* ordered GaP0.25As0.75 (space group P3m1, #156): r2SCAN calculated E_gap 0.9 eV; vs experimental value: GaP0.25As0.75 (alloy, F-43m): band gap 1.72 eV (film, photoluminescence)
* ordered WS1.25Se0.75 (space group Cm, #8), Cm ordered phase, 55% dissimilar pairs: HSE06@PBE calculated E_gap 1.4 eV
* Co (space group Fd-3m): RPBE calculated E_gap 0.0 eV; vs experimental value: Co (P63/mmc): band gap 0 eV (a metal, no gap)
* CdZn2Hg3S3Se3 (space group P31m, #157): HSE06@PBE calculated E_gap 1.1 eV
* wurtzite AlSb (space group P63mc): HSE06 calculated E_gap 1.7 eV; vs experimental value: AlSb (phase not stated): band gap 1.6 eV (indirect, conduction minimum near X)
* B2AlN3 (space group Imm2): GW (G0W0 from PBE) calculated E_gap 4.5 eV
* Sn2PbBaO6 (space group P4/mmm, #123), uniaxially strained by -0.5% along [001]: PBE0 calculated E_gap 3.5 eV
* α-VSr2O4, +1.5% equibiaxial strain in (110), other strain components zero: vdW-DF-cx calculated E_gap 0.0 eV; vs experimental value: VSr2O4 (I4/mmm): band gap 0.2 eV (film, optical conductivity)
* MoTe2, sheet, -0.5% biaxial strain in its plane: HSE06 calculated E_gap 1.7 eV
* LuYO3 (space group P3m1): optB88-vdW calculated E_gap 4.2 eV
* FeSrSO2 (space group P4/mmm, #123): PBE calculated E_gap 0.0 eV
* rock-salt TlBr (space group Fm-3m, #225): HSE06@PBE calculated E_gap 2.9 eV; vs experimental value: TlBr (CsCl type, Pm-3m): band gap 2.7 eV (approximate)
* ordered Sn0.5Ge0.5Bi2Te4 (space group C2/m, #12), -1.5% isotropic strain within the (001) plane: r²SCAN+rVV10 calculated E_gap 0.0 eV
* Ga2Al2N3As (space group Pm): PBEsol+D3 calculated E_gap 0.0 eV
* ordered GaP0.5Sb0.5 (space group P-4m2, #115), +2.4% isotropic strain within the (001) plane: revTPSS calculated E_gap 0.0 eV
* ordered PbSi1.5Ge0.5C2 (space group P3m1, #156): rSCAN calculated E_gap 0.0 eV
* ordered CsGeCl1.5Br1.5 (space group Cm, #8): HSE06@PBE calculated E_gap 1.3 eV
* alpha-BiI: PBE+D3(BJ) calculated E_gap 0.5 eV; vs experimental value: band gap 0.17 eV (roughly, a direct gap, at 80 K, by angle-resolved photoemission, on a single crystal)
* W2Si3C5 (space group I-4m2): LDA calculated E_gap 0.0 eV
* ordered ZnS0.5Se0.5 (space group P3m1, #156), +3% isotropic strain within the (0001) plane: GW (G0W0 from PBEsol) calculated E_gap 2.5 eV
* ordered In0.25Al0.75N (space group Pm, #6), +4.5% isotropic strain within the (001) plane: GW (G0W0 from PBE) calculated E_gap 2.9 eV
* CuMgSe2 (space group R3m), -1% uniaxial strain along [0001]: PBEsol calculated E_gap 0.0 eV
* ordered W0.5Mo0.5 (space group Cmmm, #65), +1% isotropic strain within the (010) plane: r2SCAN calculated E_gap 0.0 eV
* AlTiBi2O6 (space group Fm-3m, #225), at a pressure of 9 GPa: r2SCAN calculated E_gap 0.0 eV